{"formula": "K2Na2Ca2Hg2BiSbAs2", "sg": "No. 31", "xc": "r2SCAN", "compression modulus [GPa]": 31}
{"formula": "Cs3YBiSb", "sg": "Pccm", "xc": "r2SCAN", "compression modulus [GPa]": 12}
{"formula": "In6Ga2SeS7", "sg": "R3m", "xc": "r2SCAN+rVV10", "compression modulus [GPa]": 31}
{"formula": "LiCdInP2", "sg": "No. 115", "xc": "r2SCAN", "compression modulus [GPa]": 62}
{"formula": "Co4AlB4", "sg": "Immm", "xc": "r2SCAN", "compression modulus [GPa]": 251}
{"formula": "Ag2ZnSnS4", "sg": "I-4", "xc": "r2SCAN", "compression modulus [GPa]": 62}
{"formula": "ordered Li2Mg2PtAuIn1.5Al0.5", "sg": "No. 35", "xc": "r2SCAN", "compression modulus [GPa]": 83}
{"formula": "β-FeB", "sg": "No. 62", "xc": "r2SCAN", "compression modulus [GPa]": 237, "experiment": "bulk modulus = 248 GPa (powder, X-ray diffraction in a diamond anvil cell to 24 GPa)"}
{"formula": "InAs", "sg": "No. 55", "xc": "r2SCAN+rVV10", "compression modulus [GPa]": 58, "experiment": "InAs (F-43m): bulk modulus = 58 GPa (300 K)"}
{"formula": "Ga4ON3", "sg": "P-43m", "xc": "r2SCAN", "compression modulus [GPa]": 166}
{"formula": "Dy6MgSc2HfS14", "sg": "Pm", "xc": "r2SCAN+rVV10", "compression modulus [GPa]": 90}
{"formula": "Cu2Ta4O11", "sg": "No. 14", "xc": "r2SCAN+U", "compression modulus [GPa]": 193}
{"formula": "KZnAlS3", "sg": "No. 9", "xc": "r2SCAN", "compression modulus [GPa]": 55}
{"formula": "ferroelectric LiTaO3", "sg": "No. 161", "xc": "r2SCAN", "compression modulus [GPa]": 134, "experiment": "bulk modulus = 124.6 GPa (single crystal, 298 K, constant E, Reuss value from measured single-crystal elastic constants)"}
{"formula": "Tl2CdSnTe4", "sg": "No. 121", "xc": "r2SCAN", "compression modulus [GPa]": 23}
{"formula": "LiAlO2", "sg": "Ia-3d", "xc": "r2SCAN", "compression modulus [GPa]": 96}
{"formula": "DyTaN2", "sg": "No. 62", "xc": "r2SCAN", "compression modulus [GPa]": 236}
{"formula": "Ni4CoGeO8", "sg": "No. 216", "xc": "r2SCAN+U", "compression modulus [GPa]": 203}
{"formula": "Li4Au2InSn", "sg": "No. 160", "xc": "r2SCAN", "compression modulus [GPa]": 63}
{"formula": "defect chalcopyrite HgAl2Te4", "xc": "r2SCAN+rVV10", "compression modulus [GPa]": 34}
{"formula": "NaGaSb4", "sg": "No. 62", "xc": "r2SCAN+rVV10", "compression modulus [GPa]": 27}
{"formula": "trirutile LiFe2F6", "sg": "No. 102", "xc": "r2SCAN+U", "compression modulus [GPa]": 80}
{"formula": "ordered In0.5Al0.5Sb", "sg": "No. 122", "xc": "r2SCAN+rVV10", "compression modulus [GPa]": 52}
{"formula": "Na2Sb5O12", "sg": "No. 146", "xc": "r2SCAN", "compression modulus [GPa]": 88}
{"formula": "ordered Ga0.25Al0.75As", "sg": "No. 160", "xc": "r2SCAN", "compression modulus [GPa]": 75}
{"formula": "Ca2Pd6Al", "sg": "No. 225", "xc": "r2SCAN", "compression modulus [GPa]": 106}
{"formula": "SrNdGaGeO6", "sg": "No. 2", "xc": "r2SCAN", "compression modulus [GPa]": 191}
{"formula": "Li4ZnGa2", "sg": "No. 166", "xc": "r2SCAN", "compression modulus [GPa]": 43}
{"formula": "Sc4PdAu5", "sg": "P4/mmm", "xc": "r2SCAN", "compression modulus [GPa]": 123}
{"formula": "Zr3Nb2Os3", "sg": "No. 193", "xc": "PBEsol", "compression modulus [GPa]": 199}
{"formula": "RuRh3", "sg": "No. 166", "xc": "PBEsol", "compression modulus [GPa]": 309}
{"formula": "MnCmO3", "sg": "No. 62", "xc": "r2SCAN", "compression modulus [GPa]": 154}